Simulation summary

r²SCAN predicts that Ca1 Li2 S1 Si1 Te3 in Cm has a volume of 26.8 Å³ per atom.
GGA-PBEsol gives Al1 Cr2 Fe1 in Pmmm (+1.2% biaxial strain in the (001) plane) (remark: doubtful) a volume of 11.7 Å³ per atom.
MACE-MPA-0 (machine-learned potential) gives Ba1 Ni1 O3 in P6_3mc (+1.6% uniaxial strain along [1-100]) a volume of 13.8 Å³ per atom. Measurements on unstrained Ba1 Ni1 O3 (P63mc) find a volume of 13.20 Å³/atom (diffraction).
GGA-PBEsol gives Ca2OTe in P4/nmm a volume of 22.3 Å³ per atom.
rMS-RPBEl predicts that Mg5 Se2 Te3 in I-4m2 has a volume of 31.7 Å³ per atom.
LDA predicts that As1 I1 Te1 in P6_3mc has a volume of 29.9 Å³ per atom.
MACE-MPA-0 (machine-learned potential) gives Cd1 Li1 Na1 O2 in C2/m a volume of 13.8 Å³ per atom.
r²SCAN gives Cs1 In1 S2 in C2/c a volume of 35.4 Å³ per atom.
MACE-MPA-0 (machine-learned potential) predicts that Ba1 F1 Ni1 P1 in P4/nmm (remark: doubtful: it relaxed to a cell whose proportions differ from the given one's by over 8%) has a volume of 19.4 Å³ per atom.
r²SCAN+SOC predicts that Si4 Ti1 Zr5 in P4/m has a volume of 18.2 Å³ per atom.
GGA-PBEsol gives Au1 In2 Pd1 in P-3m1 (+1.5% biaxial strain in the (0001) plane) a volume of 21.2 Å³ per atom.
rev-vdW-DF2 predicts that geversite (PtSb2) (-1.5% biaxial strain in the (001) plane) has a volume of 22.6 Å³ per atom. When unstrained PtSb2 (Pa-3) is measured, the volume is 22.28 Å³/atom (diffraction).
GGA-PBEsol gives Ag2 In3 Sn1 in Fmm2 a volume of 22.0 Å³ per atom.
r²SCAN gives MoP4 in C2/c a volume of 16.3 Å³ per atom.
LDA gives Nb2PtS4Se2 in P3m1 a volume of 18.9 Å³ per atom.
r²SCAN predicts that As1 Nb1 in I4_1md has a volume of 17.6 Å³ per atom. In the lab, As1 Nb1 (I41md) shows a volume of 17.39 Å³/atom (diffraction).
PET-OMAD-S (machine-learned potential) predicts that B1 C4 Cu1 N4 in P-43m (+1.2% biaxial strain in the (111) plane) has a volume of 15.5 Å³ per atom.
PET-OMAD-S (machine-learned potential) gives Ag3 Al6 Au1 Sr2 in P-6m2 a volume of 19.6 Å³ per atom.
r²SCAN gives Au1 Co1 O1 Sr2 in P4/mmm a volume of 20.6 Å³ per atom.
r²SCAN+D4 predicts that F2 O1 Se2 Sr2 Zn2 in I4/mmm has a volume of 17.2 Å³ per atom.
LDA gives CoWN2 in P63mc (remark: not the ground state; doubtful) a volume of 9.6 Å³ per atom.
HSE predicts that rutile WO2 in P4_2/mnm has a volume of 10.9 Å³ per atom. In the lab, WO2 (P21/c) shows a volume of 11.09 Å³/atom (diffraction).
HSE06+D3(BJ) predicts that S1 Se5 Ti3 in P31m has a volume of 19.9 Å³ per atom.
SOGGA gives As3 Ga1 In6 Sb4 in Cm a volume of 30.5 Å³ per atom.
PET-OMat-S (machine-learned potential) gives ZrTaV4 in F-43m a volume of 15.8 Å³ per atom.
GGA-PBEsol gives Cd2 Mg1 S2 Se1 in Imm2 a volume of 25.1 Å³ per atom.
GGA-PBEsol predicts that TiRh4Pt in F-43m has a volume of 14.8 Å³ per atom.
mBEEF gives N1 Pd1 Zr2 in P6_3/mmc a volume of 15.6 Å³ per atom.
r²SCAN gives Cu2 O2 Sr1 in I4_1/amd (+0.5% biaxial strain in the (001) plane) a volume of 14.7 Å³ per atom.
GGA-PBEsol gives α-PbO2-type TiO2 a volume of 10.2 Å³ per atom. In experiments on TiO2 (P42/mnm), the volume is 10.41 Å³/atom (diffraction).
r²SCAN predicts that Ba2HfZrO6 in Fm-3m (at 20 GPa) has a volume of 13.3 Å³ per atom.
GGA-PBEsol predicts that Au5 In1 in R32 has a volume of 17.6 Å³ per atom.